1. scandium aluminum nitride Sc$_2$AlN$_3$ (P-3m1, #164): PET-OMAD-S (machine-learned potential) volume per atom 10.2 Å³ per atom
2. rubidium potassium magnesium fluoride RbKMg$_2$F$_6$ (Fm-3m, #225): GGA-PBEsol volume per atom 13.0 Å³ per atom
3. Cu (Fm-3m): DFT-LDA volume per atom 10.8 Å³ per atom; vs experimental value: volume = 11.81 Å³/atom (diffraction)
4. CdCl2 (R-3m), at 6 GPa: PBE+D3 volume per atom 21.6 Å³ per atom; vs experimental value: CdCl2 (R-3m) at ambient pressure: volume = 24.94 Å³/atom (diffraction)